Computed values

compound & symmetry & case & functional & remark & result & experiment \\
\hline
gaseous GaCl(AsH3) & - & name: (arsine)chlorogallium & ωB97M-V without VV10//ωB97X-D3(BJ) & - & total dipole moment 2.68 D & - \\
MgO & - & v$_{O}$ defect, charge state +2 & r²SCAN & such values missed their lab check, which had only other elements; the frozen core may make Mg's shifts 10 to 20% too large & initial-state Mg 2p core-level binding-energy shift relative to the perfect crystal, averaged over 6 atoms 2.3 Å from the defect center 1.05 eV & - \\
reactant complex of the gas-phase ligand exchange WH2Cp2 + Al(CH3)3 → WH(CH3)Cp2 + AlH(CH3)2 & - & singlet state & PW6B95-D3(BJ)//ωB97X-D3(BJ) & not checked against measurements & H$_{rel}$ (298 K, separated reactants as zero) -79.5 kJ mol⁻¹ & - \\
hydroxylated wz-ZnO(0001) (5.6 μ-OH nm⁻²) & - & Zn atom (in HOZn; bonded to O, and to 2 O of the surface) of the adsorbed product of the step O-ZnEt* + H2O → O-Zn(OH)* + C2H6 (earlier: ZnEt2 binds at O-H and loses Et as C2H6), at a coverage of 0.92/nm² & HSE06 ΔSCF on r²SCAN+rVV10 geometries & its lab check passed, but had no case like this; the slab has an unscreened polarization field; the slab's own field lowers the top's lines by roughly 0.2 eV against the substrate's; its calibration, in a metal, may not carry over; the product may have lower forms & Zn 2p3/2 binding energy (referenced to the vacuum level of the adsorbate-free surface, calibrated to one measured line) 1025.18 eV & - \\
one Na atom on free-standing monolayer h-BN with a single B vacancy, at 2% biaxial tension & - & where it lands, in a periodic sheet of 71 atoms & r²SCAN+rVV10 & - & HOMO energy relative to the vacuum level on the atom's side -5.39 eV; absolute LUMO level on the vacuum scale, atom side -3.71 eV & - \\
CH$_{3}$CH$_{2}$CH$_{3}$(a) → CH$_{3}$CH$_{2}$CH$_{2}$(a) + H(a) step on the C49-TiSi$_{2}$(021) slab terminated by Si (bulk cell with a < c < b) & - & - & rev-vdW-DF2 & this method missed its lab check & reaction barrier measured from the adsorbed reactant 1.52 eV; energy of the activated complex relative to the reactant in the gas phase 1.24 eV & - \\
amorphous In-Ga-Zn-O (In:Ga:Zn = 2:1:3) & - & Zn atom (bonded to 4 O; 3.35 Å from the defect) at interstitial H (charge -1; as H on metal; nearest metals Zn at 1.6 Å, Zn at 1.7 Å, In at 2.9 Å, In at 3.1 Å and Zn at 3.3 Å) & r²SCAN & such values missed their lab check; a learned potential made the glass; usually not the lowest form at this charge & ⁶⁷Zn quadrupolar coupling constant C_Q 35.2 MHz; asymmetry η$_{Q}$ of the quadrupole coupling tensor 0.36 & - \\
NH$_{3}$ adsorbed on the clean Ru(10$\bar{1}$0) surface & - & molecular adsorbate, areal density 1.09 nm⁻² & r²SCAN+rVV10 & - & adsorbate net charge from Bader analysis 0.14 e; work function change upon adsorption -1.02 eV & - \\
partially F-terminated AlN(0001) (three F to every four top Al atoms) & - & surface Al atom (bonded to F and 3 N; 1.7 Å below the surface's top heavy atom; one of 3 alike) & r²SCAN+rVV10 & the slab has an unscreened polarization field & internuclear distance of the aluminum-fluorine bond 1.67 angstrom; minimum Al–N bond length 1.91 angstrom; maximum Al–N bond length 1.93 angstrom & - \\
Al2Y & Fd-3m & Y on Al's site & r²SCAN & - & Ω$_{rel}$ (supercell size: 192 sites) 20.6 Å^3; d$_{min}$(defect–Al) 2.89 angstrom & - \\
NiAl & #221 & (320) face, vicinal of (110), no reconstruction, 2nd-lowest-energy step termination at mid-range μ in PBEsol, lowest CN = 8 (Ni), Al step excess of −0.5 atoms per period over bulk and terrace contributions & PBEsol & not checked against measurements & workfunction 4.69 eV & NiAl (CsCl structure (B2), Pm-3m): work function = 4.81 eV ((110) face, photoemission low-energy cutoff) \\
gas-phase reaction HfI4 + HOSiH2OSiH2OH → Hf(OSiH2OSiH2OH)I3 + HI & - & second reactant: a molecular model of a pair of neighbouring silanols; surface modeled: silica & transition-state theory with Eckart tunneling on PW6B95-D3(BJ)//ωB97X-D3(BJ) & not checked against measurements; a proton relay through the neighboring OH wasn't searched, and can be far lower; another of the model's groups binds in the highest saddle, which may lie too low; overstated, as the saddle lies below the reactants & log10 k at 100 °C (high-pressure limit, k in cm³ molecule⁻¹ s⁻¹) -9.7; log10 k at 200 °C (high-pressure limit, k in cm³ molecule⁻¹ s⁻¹) -10.2; log10 k at 300 °C (high-pressure limit, k in cm³ molecule⁻¹ s⁻¹) -11.1; log10 k at 400 °C (high-pressure limit, k in cm³ molecule⁻¹ s⁻¹) -11.8 & - \\
decomposition of surface-bound CH$_{3}$N(CH$_{2}$)CH$_{3}$ to surface-bound CH$_{3}$N(CH$_{2}$)CH$_{2}$ and hydrogen adatom on Ni(111) & - & - & rev-vdW-DF2 & - & TS C···H distance (bond cleavage) 1.50 angstrom; absolute value of the transition-state imaginary frequency, frozen slab 992 cm⁻¹; net QTAIM charge on the adsorbate in the transition state -0.29 e; ZPE(TS) − ZPE(reactant state) -0.15 eV & - \\
N$_{2}$H$_{4}$* + Cl* -> NH$_{2}$NH* + HCl* on Cu (111) & - & - & harmonic transition-state theory on RPBE//rev-vdW-DF2 & a lower minimum than the products' lies just after the saddle & log10 of the reverse rate constant in s⁻¹ at 300 °C, per site at unit coverages 10.7 & - \\
bare W(110) & - & reaction Mo(NtBu)2(NMe2)2 → Mo(NtBu)(NMe2)2* + NtBu* (Mo(NtBu)2(NMe2)2 = bis(tert-butylimido)bis(dimethylamido)molybdenum) at a full inhibitor layer of (dimethylamino)trimethylsilane (bound by SiMe3(NMe2) → SiC5H14N* + ½ H2; 2.0 per nm²), 1.48 nm² cell, gas at 10 Pa & transition-state theory on rev-vdW-DF2//r²SCAN+rVV10 & not checked against measurements; from a constrained structure, not a true saddle; its electronic state is in doubt; the inhibitors move aside, over an unknown barrier; with estimated vibrations & log10 of the forward rate constant from the adsorbed state (s⁻¹) at 250 °C -46.7 & - \\
gaseous ZrMeCl2 & - & name: dichloro(methyl)zirconium & CCSD(T)//ωB97X-D3(BJ) & not checked against measurements & vertical ionization energy 7.67 eV; adiabatic ionisation energy 7.34 eV; electron affinity at the fixed neutral geometry 1.11 eV & - \\
interstitial H at the (112)[1-10] symmetric tilt grain boundary in C11b MoSi2 & - & boundary loaded with 1.22 solute atoms per nm² & LAK + Landauer transport & the same calculation in r2SCAN missed its lab check on pure metals' clean boundaries; may not be converged; sensitive to the cell, as the crystal has few channels & excess specific resistance relative to the clean boundary -3.6 fΩ m²; resistance-area product 12.7 fΩ m²; mean reflection coefficient for electrons 59.7 %; ballistic Landauer conductance per unit area 0.04688 ×10¹⁵ S/m² & - \\
reaction Al(N(CH$_{3}$)$_{2}$)(CH$_{3}$)$_{2}$* → Al(CH$_{3}$)$_{2}$* + N(CH$_{3}$)$_{2}$* on Al/Sc-terminated Al$_{3}$Sc(111) & - & - & harmonic transition-state theory on rev-vdW-DF2 & this method missed its lab check on barriers & decadic logarithm of the forward rate coefficient in s⁻¹ at 200 °C 7.0; decadic logarithm of the forward rate coefficient in s⁻¹ at 300 °C 8.1; decadic logarithm of the forward rate coefficient in s⁻¹ at 400 °C 8.9; log10 of the reverse rate constant in s⁻¹ at 300 °C, per site at unit coverages 8.5; log10 of the reactive sticking coefficient at 300 °C 0.0 & - \\
isolated Br⁰–W⁰ atom pair & - & lowest electronic state found, classical scattering, repulsive part of the potential, Br projectile on a stationary W target, lab-frame energy & scalar-relativistic r²SCAN & not checked against measurements & nuclear stopping cross-section S$_{n}$(E) at E = 143 eV 298 eV Å²; nuclear stopping cross-section S$_{n}$(E) at E = 430 eV 572 eV Å²; nuclear stopping cross-section S$_{n}$(E) at E = 1435 eV 1070 eV Å²; nuclear stopping cross-section S$_{n}$(E) at E = 4304 eV 1780 eV Å² & - \\
CH$_{3}$CHCHC* dissociation to CH$_{2}$CHCHC* + H* over the Ru/Si-terminated CsCl-type RuSi(110) slab & - & - & rev-vdW-DF2 & - & TS C···H distance (bond cleavage) 1.60 angstrom; absolute value of the transition-state imaginary frequency, frozen slab 686 cm⁻¹; net QTAIM charge on the adsorbate in the transition state -1.05 e; ZPE(TS) − ZPE(reactant state) -0.20 eV & - \\
gaseous ZnCl(O2CH) & - & name: chloro(formato)zinc & binary-encounter-Bethe (BEB) theory on Hartree-Fock orbitals with an ωB97M-V threshold & not checked against measurements & 12 eV total electron ionisation (EI) cross-section 0.129 Å²; 15 eV total electron ionisation (EI) cross-section 1.01 Å²; 20 eV total electron ionisation (EI) cross-section 2.87 Å²; 30 eV total electron ionisation (EI) cross-section 5.82 Å²; 50 eV total electron ionisation (EI) cross-section 8.65 Å²; 70 eV total electron ionisation (EI) cross-section 9.57 Å² & - \\
amorphous HfO2 with 6.7 F per nm² & - & surface F atom (bonded to 2 Hf; 1.6 Å below the surface's top heavy atom; one of 7 alike) & r²SCAN ΔSCF on r²SCAN+rVV10 geometries & its lab check passed, but had no case like this; one small patch, and a learned potential made the glass; the surface is metastable, as it has a lower form & fluorine 1s ionisation energy referred to the vacuum level and calibrated against one measured line 691.22 eV & - \\
bare Si(100), with buckled dimers (p(2×2)) & - & one impact of a neutral 50 eV Ar atom, incident along the normal, aimed at a point 0.1 Å from the middle of the widest gap between the top atoms, on a line that passes 2.00 Å from Si 1.4 Å below the top and 0.10 Å from Si 2.7 Å below the top, slab at 0 K, depths below the host's highest atom, negative above it & r²SCAN molecular dynamics & the slab is thin for this impact; one trajectory, not a mean & instantaneous penetration depth of the projectile at 26.6 fs 1.55 angstrom; instantaneous penetration depth of the projectile at 29.8 fs 1.74 angstrom; instantaneous penetration depth of the projectile at 177.4 fs 3.76 angstrom; instantaneous penetration depth of the projectile at 345.4 fs 2.40 angstrom; instantaneous penetration depth of the projectile at 495.4 fs 0.57 angstrom; instantaneous penetration depth of the projectile at 609.4 fs -1.95 angstrom & - \\
N$_{2}$H$_{4}$(ads) → 2 NH$_{2}$(ads) on Ir(111) & - & - & harmonic transition-state theory on r²SCAN+rVV10//rev-vdW-DF2 & the same calculation in rev-vdW-DF2 missed its lab check on barriers & decadic logarithm of the forward rate coefficient in s⁻¹ at 200 °C 10.1; decadic logarithm of the forward rate coefficient in s⁻¹ at 300 °C 10.6; decadic logarithm of the forward rate coefficient in s⁻¹ at 400 °C 10.9; log10 of the reverse rate constant in s⁻¹ at 300 °C, per site at unit coverages -0.5; log10 of the reactive sticking coefficient at 300 °C 0.0 & - \\
amorphous InGaZnO$_{4}$ & - & Zn atom (neighbours O at 1.97, 2.02, 2.03 and 2.21 Å; H at 1.75 Å; nearest metal Zn at 2.85 Å; 1.75 Å from the defect) at interstitial H (charge -1; as H on metal; nearest metals Zn at 1.8 Å, In at 1.8 Å, In at 2.6 Å, In at 3.2 Å and Ga at 3.3 Å) & LAK ΔSCF on r²SCAN geometries & not checked against measurements; a learned potential made the glass; usually not the lowest form at this charge; includes a lasting rearrangement of the glass; without the cell's charged background, about 0.2 eV higher per unit of positive charge & Zn 2p core-level shift (CLS) from the mean Zn binding energy in the pristine film -0.08 eV & - \\
Pb$_{2}$Bi$_{2}$Te$_{5}$ & #164 & at the r2SCAN equilibrium geometry & PBEsol & without dispersion, so weakly bound layers or chains may lie too far apart; its Fermi surface is small, so slight doping could change this greatly; it has a gap, or nearly one, in some functional, so may be no metal & specific Sharvin conductance, (0001) plane 0.0148 ×10¹⁵ S/m²; specific Sharvin conductance, (10$\bar{1}$0) plane 0.0300 ×10¹⁵ S/m²; specific Sharvin conductance, (11$\bar{2}$0) plane 0.0303 ×10¹⁵ S/m²; specific Sharvin conductance, (10$\bar{1}$1) plane 0.0295 ×10¹⁵ S/m² & - \\
Ga dangling bond (backed by three N) with added Cl near the interface of Al2SiO5 on GaN(0001) & - & interface 1 (Al$_{2}$SiO$_{5}$ on Ga-polar GaN(0001)), 0.8 Å into the GaN & TASK & one site in one model; shallow levels aren't counted; a lower structure may be missing; the passivant also bonds to other atoms & defect charge q stable over the whole GaN bandgap 0.00 e & - \\
gas-phase electron-impact dissociative ionization e + SeBr$_{2}$ → SeBr⁺ + Br + 2e & - & - & B2GP-PLYP-D3(BJ)//ωB97X-D3(BJ) & not checked against measurements & thermodynamic threshold energy at 0 K 11.00 eV & - \\
wurtzite GaN & P63mc & interstitial Ga, net spin 0 μB at charge +3 and 1 μB at charge +2 & DD-r²SCAN & from an extrapolated curve; such barriers missed their lab check, and real ones can be far lower & classical electron capture barrier at charge +3 from the configuration coordinate diagram 0.11 eV; nonradiative electron capture barrier in the Marcus approximation, charge state +3 before capture 0.13 eV; Marcus-theory energy barrier to hole capture, initial charge +2 0.48 eV & - \\
polar o-phase (Pca21) ZrO$_{2}$ (101) film with 12 layers of metal ions and vacuum on both sides & - & c as the polar axis, 1×2 slab, 1 O²⁻ removed from the negative side and placed on the positive side in each 74 Å² cell & one-shot HSE06 on r²SCAN+rVV10 orbitals and geometries & this method missed its lab check; the k-mesh can miss a band edge & depth of the bulk valence band maximum below the vacuum level of the positive polar face 7.65 eV; ionisation energy from the bulk band edge (polarisation's negative face) 7.06 eV & - \\
isolated Si⁰–Ni⁰ atom pair & - & lowest potential curve found, separated-atom asymptote set to zero & scalar-relativistic LDA & not checked against measurements & E$_{int}$ at R = 1.1 Å 28.40 eV; E$_{int}$ at R = 1.2 Å 16.17 eV; E$_{int}$ at R = 1.3 Å 8.199 eV; E$_{int}$ at R = 1.4 Å 3.026 eV; E$_{int}$ at R = 1.5 Å -0.326 eV; E$_{int}$ at R = 1.6 Å -2.456 eV & - \\
gas-phase reaction Mg(OEt)2 → Mg(OH)(OEt) + C2H4 & - & - & CCSD(T)//PBE0-D3(BJ) & not checked against measurements & reaction enthalpy change, ΔH$_{rxn}$ (298 K) 48.2 kJ mol⁻¹ & - \\